{"formula": "Cu₈Si", "sg": "I4/mmm, No. 139", "xc": "PET-OMAD-S (machine-learned potential)", "lowest optical phonon frequency at Γ (imaginary shown as negative) [cm-1]": 130.3}
{"formula": "ScZrP2", "sg": "R-3m", "xc": "DFT-r2SCAN", "volume [Å3/atom]": 18.6}
{"formula": "Te₂SbAsCl₂", "sg": "Cm, No. 8", "case": "at the lattice parameters of Te₂BiAsCl₂", "xc": "r2SCAN+D3(BJ)", "bulk modulus B [GPa]": 17}
{"formula": "CdTiN2", "sg": "Pna21", "case": "on the lattice of ZnTiN2", "xc": "DFT-HSE06", "theoretical lowest direct band-gap energy E_dir [eV]": 4.114}
{"formula": "Sn₂TiHfS₈", "sg": "P3m1, No. 156", "xc": "r2SCAN+D3(BJ)", "directional harmonic mean hole mass ⟨1/mh*⟩⁻¹ [mₑ]": 1.344}
{"formula": "BaTiRuO6", "sg": "P312", "xc": "PBEsol+DMFT", "theoretical electronic band gap [eV]": 0.00}
{"formula": "SnAlFe₁₄", "sg": "Cmmm, No. 65", "case": "ε_biax = +2% in the (010) plane, all other strains zero", "xc": "DFT-HSE06", "average DOS within approximately ±0.4 eV of the Fermi level [states/eV per atom]": 0.361, "spin polarisation in the vicinity of the Fermi level [%]": -48.72, "maximum spin magnetic moment on a single atom [μ_B]": 3.014}
{"formula": "CdZnSeTe", "sg": "R3m", "case": "on the lattice of MgZnSeTe", "xc": "DFT-PBEsol", "mean NN distance [Å]": 2.564, "⟨d⟩ from the Cd site to its 4 NNs [Å]": 2.694}
{"formula": "VTa2Si2", "sg": "P4/mbm", "xc": "DFT-r2SCAN", "average DOS within approximately ±0.2 eV of the Fermi level [states/eV per atom]": 0.634}
{"formula": "PbMg₂Se₂Te", "sg": "Cmc2₁, No. 36", "xc": "DFT (LDA)", "theoretical lowest direct band-gap energy E_dir [eV]": 1.826}
{"formula": "UKCsBr₆", "sg": "F4̄3m, No. 216", "xc": "LDA+U", "remark": "doubtful", "average DOS within approximately ±0.2 eV of the Fermi level [states/eV per atom]": 0.917, "spin polarisation in the vicinity of the Fermi level [%]": 100}
{"formula": "AlAu₂Li", "sg": "Fm3̄m, No. 225", "xc": "DFT-HSE06", "theoretical electronic band gap [eV]": 0.00}
{"formula": "InLaS₂", "sg": "R3̄m, No. 166", "case": "ε_biax = +3% in the (0001) plane, all other strains zero", "xc": "DFT-PBEsol", "directional harmonic mean hole mass ⟨1/mh*⟩⁻¹ [mₑ]": 0.372, "total energy per atom referenced to zero strain [meV per atom]": 13.95, "mean biaxial stress (tension positive) [GPa]": 2.774}
{"formula": "SiSe₂", "sg": "P2₁/c, No. 14", "case": "-1% axial strain in the [010] direction", "xc": "DFT-PBEsol", "volume [Å3/atom]": 25.3, "experiment": "unstrained SiSe2 (Ibam): volume = 28.25 Å³/atom (diffraction)"}
{"formula": "Sn₂PbRb₂Se₄", "sg": "C2/m, No. 12", "xc": "DFT-HSE06", "remark": "doubtful", "directional harmonic mean hole mass ⟨1/mh*⟩⁻¹ [mₑ]": 0.530}
{"formula": "Pt4BSi", "sg": "C2/m", "xc": "MACE-MPA-0 (machine-learned potential)", "lowest optical phonon frequency at Γ (imaginary shown as negative) [cm-1]": -123.8}
{"formula": "SiGe", "sg": "P6̄m2, No. 187", "case": "+1.5% biaxial strain parallel to (101̄0)", "xc": "GFN1-xTB (tight binding)", "total energy per atom referenced to zero strain [meV per atom]": 4.623, "mean biaxial stress (tension positive) [GPa]": 2.061}
{"formula": "In₃Hf₂Sc", "sg": "Cmmm, No. 65", "xc": "DFT-r2SCAN", "average DOS within approximately ±0.2 eV of the Fermi level [states/eV per atom]": 0.701}
{"formula": "C₄H₆Cl₁₀Ge₄", "sg": "P1̄, No. 2", "xc": "rVV10", "lowest optical phonon frequency at Γ (imaginary shown as negative) [cm-1]": 37.78}
{"formula": "Ta₂HfS₂Se₄", "sg": "P3m1, No. 156", "case": "ε_biax = +4.5% in the (0001) plane, all other strains zero", "xc": "TASK", "average DOS within approximately ±0.2 eV of the Fermi level [states/eV per atom]": 0.593}
{"formula": "CdSb₂S₄", "sg": "R3̄m, No. 166", "xc": "vdW-DF3-opt2", "theoretical lowest direct band-gap energy E_dir [eV]": 0.731}
{"formula": "Cd4Mg6TeS3Se6", "sg": "Pm", "xc": "DFT-r2SCAN", "remark": "doubtful: it includes the strain energy of another functional's geometry", "formation enthalpy [eV per atom]": -1.16}
{"formula": "bcc SF6", "sg": "Im-3m", "case": "at 4 GPa", "xc": "HSE06+D3", "theoretical lowest direct band-gap energy E_dir [eV]": 9.446}
{"formula": "NbRuIr2", "sg": "P4/mmm", "xc": "optB88-vdW", "average DOS within approximately ±0.2 eV of the Fermi level [states/eV per atom]": 0.700, "average Fermi velocity [10⁵ m/s]": 5.188, "Hill-averaged Poisson ratio": 0.266, "vL (polycrystal) [km s⁻¹]": 5.787, "transverse acoustic velocity vT in polycrystalline form [km s⁻¹]": 3.268, "Debye temperature from elastic constants [K]": 438.7}
{"formula": "Zn₂Hg₂MgTe₅", "sg": "C222, No. 21", "xc": "LAK", "remark": "doubtful: it includes the strain energy of another functional's geometry", "formation enthalpy [eV per atom]": -0.42}
{"formula": "MoO₃", "sg": "P4̄2₁m, No. 113", "xc": "DFT-PBEsol", "remark": "doubtful", "mean NN distance [Å]": 1.758}
{"formula": "ZnMgTe₂", "sg": "Pmn2₁, No. 31", "case": "+1% axial strain in the [100] direction", "xc": "PET-MAD-S 1.6+D3(BJ) (machine-learned potential)", "volume [Å3/atom]": 30.5}
{"formula": "MnPd4In5", "sg": "P4/mmm", "xc": "DFT-PBEsol", "net magnetization [μB per atom]": 0.31}
{"formula": "LaLuO3", "sg": "Imma", "xc": "WC", "directional harmonic mean hole mass ⟨1/mh*⟩⁻¹ [mₑ]": 0.913}
{"formula": "Co6NiTa2Ti2", "sg": "P3m1", "xc": "vdW-DF-C09", "remark": "doubtful: it includes the strain energy of another functional's geometry", "formation enthalpy [eV per atom]": -0.22}
{"formula": "WSeTe", "sg": "P3̄m1, No. 164", "case": "C2/m-ordered, unlike-pair fraction 10%", "xc": "r2SCAN+D3(BJ)", "E_rel (reference: C2/m ordering, 65% unlike pairs) [meV per atom]": 16.81}
{"formula": "Si₅C₂Sn₃", "sg": "Cm, No. 8", "case": "10 GPa", "xc": "DFT-PBEsol", "volume [Å3/atom]": 16.8}